DFT results

r²SCAN predicts that CoDySi3 (space group I4mm, tetragonal) has an E_form of -0.61 eV/atom.

GGA-PBEsol predicts that CdSr2O3 (space group Imm2, orthorhombic) (+1.6% biaxial strain in the (001) plane) has a minimum optical phonon frequency ω_min at the Γ point (imaginary modes negative) of 15.43 cm⁻¹.

HISS gives CoPdNi4 (space group Cmmm) (remark: doubtful: the cell isn't fully relaxed) a net magnetization of 0.99 μB/atom.

GGA-PBEsol predicts that CsGeF3 (space group R3c, rhombohedral) has a B0 of 11 GPa.

GGA-PBEsol predicts that Zn2CdMgS4 (space group Cm, monoclinic) has a speed of sound (longitudinal, polycrystalline) of 5.107 km s⁻¹, a vt (polycrystal) of 2.512 km s⁻¹ and a Debye temperature (elastic) of 303.0 K.

r²SCAN gives Fe3Co2 (space group C2/m, monoclinic) (-2.4% biaxial strain in the (001) plane) a net magnetization of 2.38 μB/atom.

r²SCAN gives ZnPbCs2F6 (space group Fm-3m, cubic) (remark: without LO-TO splitting) a highest-frequency Γ mode without LO–TO splitting of 455 cm⁻¹.

HSEsol predicts that MoZr2TiN4 (space group P3m1, trigonal) (on the lattice of TiNb2MoN4) has a calculated VBM–CBM gap of 0.00 eV.

PET-OMAD-S (machine-learned potential) gives SnGa4Sb2Se (space group I-42m, tetragonal) a minimum optical phonon frequency ω_min at the Γ point (imaginary modes negative) of 50.56 cm⁻¹, a κl,avg (300 K) of 8.600 W m-1 K-1, a basal-plane (⊥ c) lattice thermal conductivity at room temperature of 9.189 W m-1 K-1, a lattice thermal conductivity κL along c at room temperature of 7.421 W m-1 K-1 and an isotropic average of the lattice thermal conductivity tensor at room temperature in the absence of isotopic disorder of 8.731 W m-1 K-1.

GGA-PBEsol gives HfTaV2Ge2 (space group P4mm) a (ρλ)_ab of 14.41 10⁻¹⁶ Ω m², a ρλ along the c-axis of 23.36 10⁻¹⁶ Ω m² and an isotropic Poisson ratio (VRH) of 0.347.

PET-OMAD-S (machine-learned potential) predicts that ZnHg2Cd3S6 (space group P3m1, trigonal) has a B0 of 60 GPa.

As measured, ZrO2 (monoclinic, P21/c) has a highest zone-centre phonon of 753 cm⁻¹ (powder, Raman spectroscopy). r²SCAN gives ZrO2 (space group C2/m, monoclinic) (remark: without LO-TO splitting) a highest-frequency Γ mode without LO–TO splitting of 769 cm⁻¹.

HSE gives Y2CoPtB (space group P4/mmm) (+3% biaxial strain in the (110) plane, other dimensions held) (remark: without LO-TO splitting) a highest-frequency Γ mode without LO–TO splitting of 588 cm⁻¹.

GGA-PBEsol predicts that CdCa4SrTe6 (space group C2/m, monoclinic) has a volume per atom of 31.4 Å3/atom.

PET-OMAD-S (machine-learned potential) predicts that cubic Mg2Si (+2.4% uniaxial strain along [001]) has a ΔE vs. the undeformed cell of 3.650 meV atom⁻¹ and a stress along the uniaxial loading direction (positive for tension) of 2.314 GPa.

HSE12s predicts that NaRbI2O6 (space group Pm, monoclinic) has an average electron effective mass of 0.51 m₀.

PET-OMAD-S (machine-learned potential) gives ZnTi6Te2 (space group P-62m, hexagonal) a minimum optical phonon frequency ω_min at the Γ point (imaginary modes negative) of 104.4 cm⁻¹.

Experimentally, unstrained Al2BaO4 (P6322) has a volume of 14.88 Å³/atom (diffraction). AM05 predicts that Al2BaO4 (space group Ama2, orthorhombic) (+1% biaxial strain in the (001) plane) has a volume per atom of 15.1 Å3/atom.

r2SCAN-L gives Al4Nb3Ti (space group Pm, monoclinic) an electronic density of states near the Fermi level (within about 0.4 eV) of 0.620 states/eV per atom and a mixing enthalpy with respect to Pnma TiAl and Pnma NbAl of -1.986 meV atom⁻¹.

In experiments on KZnAs (P63/mmc), the volume is 26.43 Å³/atom (diffraction). DFT-LDA predicts that KZnAs (space group P63/mmc) has a volume per atom of 24.4 Å3/atom.

Measurements on NbLaBa2O6 (C2/m) find a volume of 16.10 Å³/atom (diffraction). PET-MAD-S 1.6+D3(BJ) (machine-learned potential) gives NbLaBa2O6 (space group C2/m, monoclinic) a volume per atom of 16.0 Å3/atom.

GGA-PBEsol gives ZnMg2O3 (space group Cc, monoclinic) a minimum optical phonon frequency ω_min at the Γ point (imaginary modes negative) of 113.5 cm⁻¹, an average ε∞ of 3.544 and a mean long-wavelength refractive index of 1.883.

HSE06+D3 gives body-centered cubic SF6 a calculated minimum direct band gap of 9.320 eV.

In the lab, VScO4 (I41/amd) shows a density of 3.6 g/cm³. r²SCAN gives scheelite VScO4 a lattice constant a of 4.851 Å, a c of 10.62 Å, a D_calc of 4.250 g/cm³, a mean nearest-neighbour distance of 1.804 Å and a Sc–neighbour distance averaged over the 8 closest atoms of 2.228 Å.